Simulation summary

When the vanadium tungsten aluminum boride VW2AlB4 (space group Pmmm, no. 47) (ISPIN = 1) is calculated with r2SCAN, the volume per atom is 9.8 Å³/atom. We ran r2SCAN on the titanium nitride Ti4N5 (space group I4/m, no. 87) and found that its volume per atom is 10.2 Å³/atom. When YHfN2F (space group Pna21) is calculated with HSE06, the computed E_g^dir is 3.56 eV. When Cs2CdI4 (space group Cmc21) is calculated with r2SCAN+rVV10, the volume per atom is 52.3 Å³/atom. In the lab, Cs2CdI4 (P21/m) shows a volume of 48.66 Å³/atom (295 K, diffraction). We ran r2SCAN on LiMn4O5 (space group C2/m) and found that its formation enthalpy is -2.00 eV atom⁻¹. When thulium oxyselenide (space group P63/mmc, no. 194) is calculated with r2SCAN (remark: 4f moments left out), the net magnetization is 0.00 μB per atom. We ran r2SCAN on intermetallic Ti2Ni3 (space group I4/mmm, no. 139) and found that its formation enthalpy is -0.41 eV atom⁻¹. We ran r2SCAN on the rubidium silver selenide RbAgSe (space group P4/nmm, no. 129) and found that its crystallographic density D_x is 5.33 g/cc, its ΔE vs. competing phases is 15 meV atom⁻¹ and its crystal binding energy relative to isolated atoms is 2.83 eV atom⁻¹. We ran r2SCAN+rVV10 on KAgS (space group P63/mmc) and found that its crystallographic density D_x is 4.11 g/cc, its ΔE vs. competing phases is -19 meV atom⁻¹ and its crystal binding energy relative to isolated atoms is 3.18 eV atom⁻¹. When the sodium iron oxide Na2Fe3O5 (space group P-3m1, no. 164) is calculated with r2SCAN+U, the crystallographic density D_x is 4.50 g/cc, the ΔE vs. competing phases is 31 meV atom⁻¹ and the density of states at the Fermi energy is 0.09 per eV per atom. When intermetallic CaMgAl4 (space group P63mc, no. 186) is calculated with r2SCAN, the volume per atom is 19.9 Å³/atom. When Re3S2Br5 (space group R3) is calculated with r2SCAN, the volume per atom is 31.8 Å³/atom. When FeRuAl2 (space group I4/mmm) is calculated with r2SCAN, the bulk modulus is 181 GPa. We ran r2SCAN+U on the rubidium manganese oxide Rb2MnO3 (space group C2/c, no. 15) and found that its net magnetization is 0.00 μB per atom. When CsPtSn (space group F-43m) is calculated with r2SCAN, the net magnetization is 0.00 μB per atom. When Hg5SCl4 (space group P-1) is calculated with r2SCAN+rVV10, the volume per atom is 26.4 Å³/atom. When TlTeS2 (space group C2, no. 5) is calculated with PBE, the net magnetization is 0.00 μB per atom. When the lithium vanadium oxide LiVO2 (space group C2/m, no. 12) is calculated with r2SCAN+U, the crystallographic density D_x is 4.17 g/cc. Experimentally, LiVO2 (R-3m) has a density of 4.4 g/cm³. When the cesium copper manganese fluoride CsCuMnF6 (space group C2/c, no. 15) is calculated with r2SCAN, the computed E_g^dir is 0.89 eV. When CsOsCl6 (space group F-43m) is calculated with HSE06, the computed E_g^dir is 2.29 eV. When the cesium iron oxide Cs4Fe4O9 (space group P-3, no. 147) is calculated with r2SCAN+rVV10, the volume per atom is 20.5 Å³/atom. We ran r2SCAN on rubidium ferrite (space group I-42d, no. 122) and found that its formation enthalpy is -1.79 eV atom⁻¹. When zinc hydroxide (space group Cmc21, no. 36) is calculated with r2SCAN+rVV10, the formation enthalpy is -1.28 eV atom⁻¹. Measurements on Zn(OH)2 (P212121) find a formation enthalpy of -642 kJ/mol, or -1.33 eV/atom (298 K). We ran r2SCAN+U on the radium bismuth cobalt oxide Ra2BiCoO6 (space group C2/m, no. 12) and found that its maximum magnetic moment on an individual atom is 2.83 μ_B, its saturation magnetic polarisation J_s is 0.00 T and its energy of the lowest non-ferromagnetic order relative to the ferromagnetic state is -70 meV per magnetic atom. We ran HSE06+D3 on PtO2 (space group I4/m) and found that its volume per atom is 12.9 Å³/atom. We ran r2SCAN on lanthanum diarsenide (space group C2/m, no. 12) and found that its computed electronic band gap is 0.00 eV. We ran r2SCAN+U fit to orders on Mn3(BO3)2 (space group Pnnm) (transition: Néel) and found that its Weiss constant from a fit to ordered spin states is -106 K. In the lab, it shows a Curie-Weiss temperature of -185 K (kotoite, polycrystal, magnetic susceptibility). When the lithium indium oxide Li3InO3 (space group P-31c, no. 163) is calculated with r2SCAN, the volume per atom is 10.0 Å³/atom. Experiment gives Li3InO3 (P-3c1) a volume of 9.91 Å³/atom (diffraction). When ZrRuSi (space group P-62m) is calculated with r2SCAN, the elastic shear modulus is 108 GPa and the E is 275 GPa. When the copper zinc gallium selenide CuZn2GaSe4 (space group P-42m, no. 111) is calculated with r2SCANh, the formation enthalpy is -0.76 eV atom⁻¹. When the lanthanum gold antimonide La2Au6Sb3 (space group R-3m, no. 166) is calculated with r2SCAN, the volume per atom is 24.0 Å³/atom. We ran r2SCAN+rVV10 on W2MoO2Br11 (space group P1, no. 1) and found that its maximum magnetic moment on an individual atom is 2.06 μ_B, its saturation magnetic polarisation J_s is 0.00 T and its energy of the lowest non-ferromagnetic order relative to the ferromagnetic state is -197 meV per magnetic atom.